DFT results

According to rVV10, bismuth substituting for sulfur (site 1 of 4) in Nb2MoVS8 (Imm2, No. 44) (1 out of 16) has an electronic density of states near the Fermi level (within about 0.4 eV) of 0.675 states/eV per atom.
According to DSH, a neutral Cr vacancy in K2SrCr2O8 (R-3m) (26-atom cell) (remark: doubtful: the cell's symmetry or starting geometry may have kept it from a lower structure) has a calculated largest energy gap near the Fermi level of 4.452 eV, a calculated gap between the highest occupied and lowest unoccupied levels of 4.452 eV, a total spin magnetic moment of the cell of 6 Bohr magnetons and a largest local spin magnetic moment μ_spin of 1.659 Bohr magnetons.
At the vdW-DF3-opt2 level, a (110) slab of LaNiAu2 (Cmcm, No. 63) (11.5 Å slab) shows an electronic density of states near the Fermi level (within about 0.2 eV) of 0.561 states/eV per atom.
At the rVV10 level, a sheet of BSe (R3m) (4 layers) shows a cleavage energy of 0.4 J/m^2.
According to N12, MgHg2Se2S (P1, No. 1) has an enthalpy of mixing ΔH_mix from the Cm end members MgHg2S3 and MgHg2Se3 of -0.032 meV atom⁻¹.
At the rMS-RPBEl level, a 2D sheet of Li2HfCl6 shows an electron affinity χ of 3.6 eV.
According to MACE-MPA-0 (machine-learned potential), a neutral iridium-site vacancy in MgTaIr2 (P4/mmm, No. 123) (32-atom supercell, elemental reference states) has a defect formation energy of 2.2 eV.
At the optB88-vdW level, iridium substituting for ruthenium in Ca2LaRuO6 (R-3, No. 148) (1 out of 4) (remark: doubtful: the moment doesn't fit the electron count, so bands are partly filled on this k-mesh) shows a calculated largest energy gap near the Fermi level of 0.353 eV and a calculated gap between the highest occupied and lowest unoccupied levels of 0.000 eV.
At the r²SCAN level, a (110) slab of YPdAuIn (F-43m, No. 216) (9.6 Å slab) shows a calculated band-gap energy of 0.0 eV.
According to Hartree-Fock, rhenium substituting for gallium in Ga2Te5 (I4/m, No. 87) (1 out of 8) has a calculated largest energy gap near the Fermi level of 5.837 eV and a calculated gap between the highest occupied and lowest unoccupied levels of 5.837 eV. Experiment gives Ga2Te5 (I4/m) a smallest direct gap of 1.36 eV (film, optical absorption corrected for scattering).
According to PBEsol, the (100) surface of HfGeO4 (P-421m) (6.9 Å film) has a surface energy γ of 1.1 J/m^2.
At the PBEsol level, bismuth substituting for zirconium in Sr2ZrPbO6 (P21/c, No. 14) (1 out of 4) (remark: doubtful: the moment doesn't fit the electron count, so bands are partly filled on this k-mesh) shows a total spin magnetic moment of the cell of 0.778 Bohr magnetons and a largest local spin magnetic moment μ_spin of 0.094 Bohr magnetons.